Simulation summary

ZrPtPd2Si4 in Pm (at 8 GPa) was studied in PBEsol, where its volume equals 15 Å³ per atom.
Within rev-vdW-DF2, CuGeO₂ in P4mm, tetragonal (at 1 GPa) is found to have a volume of 14 Å³ per atom.
Within r²SCAN, cubic perovskite yttrium orthoaluminate is found to have a volume of 10 Å³ per atom. Measurements on YAlO3 (P63/mmc) find a volume of 12.34 Å³/atom (diffraction).
Within MACE-MPA-0 (machine-learned potential), C15 ZrZn2 in Fd-3m (at 7.5 GPa) is found to have a volume of 16 Å³ per atom. When ZrZn2 (Fd-3m) at ambient pressure is measured, the volume is 16.86 Å³/atom (diffraction).
Sn₄Cu₃Au in C2/m, monoclinic was studied in PET-OMat-S (machine-learned potential), where its volume equals 21 Å³ per atom.
Within LDA, cinnabar HgTe in P3121 is found to have a volume of 29 Å³ per atom. As measured, HgTe (F-43m) has a volume of 33.70 Å³/atom (diffraction).
titanium orthosilicate in Pmma, orthorhombic (+0.75% biaxial strain in the (001) plane) was studied in PBE, where its volume equals 21 Å³ per atom.
HfSnSSe3 in P3m1 was studied in PBE+D3(BJ), where its volume equals 24 Å³ per atom.
PbCdSe2 in R-3m was studied in r²SCAN, where its volume equals 26 Å³ per atom.
Within PET-MAD-S 1.6 (machine-learned potential), ordered Sc₀.₅In₀.₅N in C2/m, monoclinic (+1% biaxial strain in the (001) plane) is found to have a volume of 12 Å³ per atom.
SnTiPb₂O₆ in P4/mmm, tetragonal was studied in r²SCAN, where its volume equals 13 Å³ per atom.
Within MACE-MPA-0 (machine-learned potential), Ruddlesden–Popper Nb₂SrLi₂O₇ in I4/mmm, tetragonal (-1.5% biaxial strain in the (001) plane) is found to have a volume of 12 Å³ per atom. When unstrained Nb2SrLi2O7 (I4/mmm) is measured, the volume is 11.76 Å³/atom (diffraction).
Within PBEsol, BiGaIr₂ in P-6m2, hexagonal is found to have a volume of 19 Å³ per atom.
Within GFN1-xTB (tight binding), Ga5AlN6 in Cm (+2.4% biaxial strain in the (010) plane) is found to have a volume of 13 Å³ per atom.
Within MACE-MPA-0 (machine-learned potential), ordered Ta₀.₅Nb₀.₅C in R-3m, rhombohedral (+3.6% biaxial strain in the (0001) plane) is found to have a volume of 12 Å³ per atom.
Within PBE, zinc-blende NbN in F-43m is found to have a volume of 13 Å³ per atom. Measurements on NbN (Fm-3m) find a volume of 10.52 Å³/atom (diffraction).
rock-salt potassium chloride was studied in SevenNet-0 (machine-learned potential), where its volume equals 32 Å³ per atom. When KCl (Fm-3m) is measured, the volume is 30.94 Å³/atom (diffraction).
Within SevenNet-l3i5 (machine-learned potential), ordered W₀.₅Mo₀.₅N in P-3m1, trigonal (-0.5% biaxial strain in the (0001) plane) is found to have a volume of 10 Å³ per atom.
Within rVV10, GeBiSb₃S₇ in P3m1, trigonal is found to have a volume of 25 Å³ per atom.
Within PBEsol, Ge₃S₂Se in P-3m1, trigonal is found to have a volume of 20 Å³ per atom.
Within PET-OMAD-S (machine-learned potential), Rb2HgF4 in I4/mmm (at 1 GPa) is found to have a volume of 20 Å³ per atom.
cobalt(II) selenide in P6₃/mmc, hexagonal was studied in PBEsol, where its volume equals 14 Å³ per atom. When it is measured, the volume is 15.12 Å³/atom (diffraction).
Hf3S4Se2 in P-3m1 (+2% biaxial strain in the (0001) plane) was studied in LDA, where its volume equals 22 Å³ per atom.
wurtzite Si₀.₅Ge₀.₅ (-2.25% uniaxial strain along [1-100]) was studied in PW91, where its volume equals 22 Å³ per atom.